First-principles data

formula	space group	system	method	remark	result	lab value
GaPd$_{2}$Cu	#225	-	DFT (r2SCAN)	-	computed electronic band gap 0.00 eV	-
MgYPt$_{2}$	#123	-	HSEsol+SOC	-	DOS near E$_{F}$ (about ±0.2 eV) 0.221 states/eV per atom; mean Fermi speed 8.573 10⁵ m/s	-
3R-MoSe2	R3m	+1.5% uniaxial strain along [1-100]	HSE06+D3	-	computed electronic band gap 1.42 eV	MoSe2 (R3m): optical gap 1.54 eV (nanostructure, 1 layer, photoluminescence)
BaAgCuAs$_{2}$	#119	-	hybrid DFT (HSE06)	-	DOS near E$_{F}$ (about ±0.2 eV) 0.189 states/eV per atom	-
In$_{3}$P$_{2}$Sb	#119	-	DFT (r2SCAN)	-	ΔE$_{f}$ -0.28 eV atom⁻¹	-
In$_{2}$AlSb$_{3}$	#8	-	DFT (PBEsol)	-	atomic volume 25.5 Å³ per atom	-
Hf$_{2}$Sn	#69	-	optB88-vdW	-	atomic volume 22.2 Å³ per atom	-
ScNiCoIn	#216	-	PET-OMat-S (machine-learned potential)	-	bulk modulus K 115 GPa	-
Hg7Se6Te	R3m	at 1 GPa	hybrid DFT (HSE06)	-	computed electronic band gap 0.00 eV	-
BaAg2Sn3	P6/mmm	-	BLYP	without LO-TO splitting	highest optical phonon frequency at Γ 138 1/cm	-
silicon(IV) oxide	#5	under biaxial strain of -1.6% in the (010) plane	Tersoff (force field)	-	lowest q = 0 optical phonon frequency ν$_{opt}$ (minus sign if imaginary) 55.64 1/cm	-
CaSbAsO$_{6}$	#149	-	mBJ	-	effective mass of electrons 0.59 m_0	-